Calculated properties

According to r2SCAN+rVV10, a two-dimensional structure of BiSb3Te6 (space group Cm) (layer count 2) has an electron affinity of 4.20 eV.
At the BLYP level, a two-dimensional structure of InSbSTe2 (remark: doubtful) shows an electron affinity of 5.29 eV.
According to hybrid DFT (HSE06), a sheet of InTe (space group R3m) (3 layers) (remark: doubtful) has an electron affinity of 3.88 eV.
According to DFT (LDA), the (10-10) surface plane of 4H-SiC (space group P63mc) (8.0 Å slab, dangling bonds saturated with H) has an electron affinity of 2.45 eV.
At the revPBE level, the (100) surface plane of Ga4AlP5 (space group Imm2) (5.8-Å-thick slab) shows an electron affinity of 4.85 eV.
According to DFT-PBEsol, the (010) surface of YScO3 (space group P21/m) (3.7 Å film) has an electron affinity of 1.74 eV.
According to r2SCAN+D3(BJ), the (10-10) surface of H4NF (space group P63mc) (11.3 Å film) has an electron affinity of 0.69 eV.
According to DFT-PBEsol, the (010) surface plane of Ga2AlP2As (space group Cm) (5.9-Å-thick slab) has an electron affinity of 5.09 eV.
According to DFT (r2SCAN), the (110) surface of C (space group Fd-3m) (8.8 Å film, hydrogen-capped) has an electron affinity of 0.61 eV.
According to DFT-PBE, the (100) surface plane of tetragonal ZrO2 (3.6-Å-thick slab) has an electron affinity of 2.74 eV. As measured, ZrO2 (phase not stated) has an electron affinity of 2.4 eV.
At the MS2 level, a sheet of 2H-CdI2 (space group P-3m1) (2 layers) shows an electron affinity of 3.79 eV.
At the DFT (LDA) level, the (100) surface of In5N2P2As (space group I-4m2) (5.9 Å film) shows an electron affinity of 4.91 eV.
According to DFT (LDA), the (001) surface plane of GeO2 (space group Pa-3) (7.1-Å-thick slab) has an electron affinity of 6.79 eV.
At the DFT-PBEsol level, the (010) surface plane of Hg4S2SeTe (space group Cm) (8.6-Å-thick slab) shows an electron affinity of 4.62 eV.
According to hybrid DFT (HSE06), the (110) surface plane of AlSb (space group F-43m) (17.6-Å-thick slab) has an electron affinity of 3.92 eV. Experimentally, it has an electron affinity of 3.6 eV ((110) face, photoelectric threshold minus the band gap).
At the DFT (r2SCAN) level, the (11-20) surface plane of Ga2PAs (space group R3m) (7.8-Å-thick slab) shows an electron affinity of 4.06 eV.